Computed values

Calculations on a Sb-for-S substitution (SbS) (site 1 of 3) in SrPS3 (P21/c) (1 out of 24) with B3LYP yield a theoretical widest gap near the Fermi level of 1.747 eV, a theoretical gap between filled and empty levels of 1.589 eV, a net spin moment of the cell of 1 μB and a largest spin moment on one atom of 0.292 μB. Calculations on a Se-for-Te substitution (SeTe) (next to 4 Ba and 2 Ca) in Ba3CaTe4 (P2/c) (with 4.17% selenium) with hybrid DFT (HSE06) yield a theoretical widest gap near the Fermi level of 2.304 eV and a theoretical gap between filled and empty levels of 2.304 eV. With hybrid DFT (HSE06), we obtain for stannite CZTS a theoretical widest gap near the Fermi level of 1.220 eV and a theoretical gap between filled and empty levels of 1.220 eV. Calculations on a Mg-for-Fe substitution (MgFe) in LiLa2FeO6 (R-3) (1 out of 4) with DFT (r2SCAN) (remark: not the ground state) yield a theoretical widest gap near the Fermi level of 0.737 eV and a theoretical gap between filled and empty levels of 0.045 eV. With HSE03, we obtain for a neutral Na vacancy (VNa) (site 1 of 2) in Na2YInI6 (R3) (cell size N_atoms = 30) a theoretical widest gap near the Fermi level of 2.183 eV, a theoretical gap between filled and empty levels of 0.536 eV, a net spin moment of the cell of 1 μB and a largest spin moment on one atom of 0.316 μB. With hybrid DFT (HSE06), we obtain for a Cu-for-Ge substitution (CuGe) in GeS2 (germanium disulfide) (I-42d) (1 out of 10) a theoretical widest gap near the Fermi level of 2.477 eV, a theoretical gap between filled and empty levels of 0.210 eV, a net spin moment of the cell of 1 μB and a largest spin moment on one atom of 0.121 μB. Experiment gives undoped GeS2 (phase not stated) a band gap of 3.4 eV. Calculations on a neutral Se-on-Te antisite (SeTe) (site 2 of 3) in Pb4SeTe3 (Pm) (cell size N_atoms = 32) with evGW0@r2SCAN yield a theoretical widest gap near the Fermi level of 0.647 eV and a theoretical gap between filled and empty levels of 0.647 eV. With rMS-RPBEl, we obtain for a Sb-for-Cu substitution (SbCu) (site 1 of 2) in Cu3AsS4 (Pmn21) (1 out of 12) a theoretical widest gap near the Fermi level of 0.265 eV and a theoretical gap between filled and empty levels of 0.265 eV. In the lab, undoped Cu3AsS4 (Pmn21) shows a band gap of 1.24 eV. With DFT (r2SCAN), we obtain for a Ge-for-Si substitution (GeSi) (site 1 of 3) in TiSi6C7 (Imm2) (with 8.33% germanium) a theoretical widest gap near the Fermi level of 1.449 eV and a theoretical gap between filled and empty levels of 1.449 eV. Calculations on Cu2CdSnS2Se2 (Fmm2) with r2SCAN+D3(BJ) yield a theoretical widest gap near the Fermi level of 0.236 eV and a theoretical gap between filled and empty levels of 0.231 eV. Calculations on a neutral In vacancy (VIn) (next to 4 As) in In8PAs6Sb (Fmm2) (cell size N_atoms = 32) with hybrid DFT (HSE06) yield a theoretical widest gap near the Fermi level of 0.456 eV and a theoretical gap between filled and empty levels of 0.000 eV. Calculations on LiMnO2 (lithium manganese(III) oxide) (Fddd) with HSEsol yield a theoretical widest gap near the Fermi level of 3.508 eV, a theoretical gap between filled and empty levels of 3.508 eV and a largest spin moment on one atom of 3.438 μB. Experimentally, LiMnO2 (Pmmn) has an ordered moment of 3.69 μB (for Mn, 11 K, neutron powder diffraction). Calculations on Ir substituting for Mg in wurtzite MgSe (P63mc) (6.25% Ir) with PBE0 yield a theoretical widest gap near the Fermi level of 2.870 eV, a theoretical gap between filled and empty levels of 2.870 eV, a net spin moment of the cell of 3 μB and a largest spin moment on one atom of 1.934 μB. Measurements on undoped MgSe (zinc blende, F-43m) find a band gap of 4.05 eV (300 K). With hybrid DFT (HSE06), we obtain for a neutral N self-interstitial (N_i) in In6GaAlN8 (Pm) (cell size N_atoms = 32) a theoretical widest gap near the Fermi level of 0.528 eV, a theoretical gap between filled and empty levels of 0.528 eV, a net spin moment of the cell of 1 μB and a largest spin moment on one atom of 0.408 μB. Calculations on a neutral O vacancy (Vac_O) (site 5 of 5) in Ca2VMnO7 (Cm) (cell size N_atoms = 33) with PBEsol+U yield a theoretical widest gap near the Fermi level of 1.175 eV and a theoretical gap between filled and empty levels of 1.175 eV. Calculations on a neutral O vacancy (VO) (site 1 of 2) in H3CuZnO3Cl (P21/m) (cell size N_atoms = 36) with hybrid DFT (HSE06) (remark: doubtful) yield a theoretical widest gap near the Fermi level of 2.275 eV.